{"formula": "Ag2Cl3P3Ta2", "sg": "Amm2", "xc": "WC", "density of states N(E) averaged over approximately EF ± 0.2 eV [states/eV per atom]": 0.524}
{"formula": "HfKLaO6Ti", "sg": "F-43m", "case": "under an applied pressure of 8 GPa", "xc": "r2SCAN", "volume [Å3/atom]": 12.3}
{"formula": "CdHgSe2", "sg": "P-4m2", "xc": "PBEsol", "remark": "without LO-TO splitting", "maximum zone-center phonon frequency (no LO-TO splitting) [cm⁻¹]": 181}
{"formula": "CGe6Si5", "sg": "P3m1", "xc": "PBEsol", "volume [Å3/atom]": 19.8}
{"formula": "Al2NiRu", "sg": "P4/mmm", "case": "strained +1.5% in shear between [100] and [001]", "xc": "PBEsol", "softest optical mode frequency at q = 0 (negative if unstable) [cm⁻¹]": 166.4}
{"formula": "Ge2N4Si", "sg": "Pm", "case": "strained +1.2% in shear between [001] and [010]", "xc": "PBE", "calculated direct gap Eg,dir [eV]": 3.046}
{"formula": "rutile GeO2", "sg": "P42/mnm", "xc": "PBEsol", "volume [Å3/atom]": 9.5, "expt.": "volume = 9.23 Å³/atom (diffraction)"}
{"formula": "Ge6MnNi6", "sg": "P6/mmm", "xc": "PBE", "formation enthalpy [eV per atom]": -0.22}
{"formula": "Na3PS4", "sg": "I-43m", "case": "+3% uniaxial strain along [111]", "xc": "optB88-vdW", "volume [Å3/atom]": 21.2, "expt.": "unstrained Na3PS4 (P-421c): volume = 21.44 Å³/atom (300 K, diffraction)"}
{"formula": "cementite-type nickel carbide", "case": "[001] axis strained uniaxially by +1.2%", "xc": "r2SCAN", "density of states N(E) averaged over approximately EF ± 0.4 eV [states/eV per atom]": 0.647, "E(ε) − E(0) [meV atom⁻¹]": 0.848, "axial stress under uniaxial loading (tensile positive) [GPa]": 2.603}
{"formula": "WVGe2Si2", "sg": "P4mm", "xc": "PBEsol", "density of states N(E) averaged over approximately EF ± 0.2 eV [states/eV per atom]": 0.342}
{"formula": "Ge2SbScTe5", "sg": "P3m1", "xc": "HSE06", "calculated band-gap energy [eV]": 0.62}